r2SCAN+rVV10 run on C6H11NO4 (C2) finished: atomic volume = 8.1 A^3/atom; vs measured: volume 8.92 Å³/atom (292 K, diffraction)
r2SCAN meta-GGA run on Mg3Pt2In (Fd-3m) finished: atomic volume = 18.9 A^3/atom
r2SCAN+rVV10 run on Ra2VSe4 (P2_1/m) finished: atomic volume = 31.7 A^3/atom
r2SCAN+rVV10 run on Ca4AsI5 (C2/m) finished: atomic volume = 35.7 A^3/atom
r2SCAN+U run on Ba2CuZnCr2F14 (C2/c) finished: atomic volume = 13.0 A^3/atom
r2SCAN+rVV10 run on K2NaBiCl6 (P2_1/c) finished: atomic volume = 28.1 A^3/atom
r2SCAN+U run on Li4NiV3(PO4)4 (Pm) finished: atomic volume = 10.3 A^3/atom
r2SCAN meta-GGA run on Ta2RuPdSn2 (I-42d) finished: atomic volume = 19.7 A^3/atom
r2SCAN meta-GGA run on Ca2Pt4Al3Si (P-4m2) finished: atomic volume = 18.2 A^3/atom
r2SCAN meta-GGA run on PbSnV2O8 (C2/m) finished: atomic volume = 15.1 A^3/atom
r2SCAN meta-GGA run on Ba2H3Cl (P-3m1) finished: atomic volume = 20.6 A^3/atom
r2SCAN meta-GGA run on Hf2ZrGeO8 (I-42m) finished: atomic volume = 10.9 A^3/atom
r2SCAN+rVV10 run on PbEr2Se4 (Pnma) finished: atomic volume = 26.8 A^3/atom
r2SCAN meta-GGA run on W8Cr (I4/mmm) finished: atomic volume = 15.5 A^3/atom
r2SCAN meta-GGA run on ScPdAgZn (F-43m) finished: atomic volume = 16.6 A^3/atom
r2SCAN meta-GGA run on TiCu3Al2 (P6_3/mmc) finished: atomic volume = 13.5 A^3/atom
r2SCAN+rVV10 run on C10H6N12O8 (P2_1/c) finished: atomic volume = 10.4 A^3/atom
r2SCAN meta-GGA run on LaAg3Zn2 (P6/mmm) finished: atomic volume = 20.0 A^3/atom
r2SCAN meta-GGA run on Rb10Au4S (R-3m) finished: atomic volume = 45.8 A^3/atom
r2SCAN meta-GGA run on TaNi3S4 (P-43m) finished: atomic volume = 19.1 A^3/atom
r2SCAN meta-GGA run on MoCr3Pd12 (P4/mmm) finished: atomic volume = 14.8 A^3/atom
r2SCAN meta-GGA run on Sr2PdPt4Si3 (P-4m2) finished: atomic volume = 18.8 A^3/atom
r2SCAN meta-GGA run on Zr2Pd9Ga (P4/mmm) finished: atomic volume = 15.6 A^3/atom
r2SCAN+U run on Mg2FeNb2O8 (C2/c) finished: atomic volume = 11.2 A^3/atom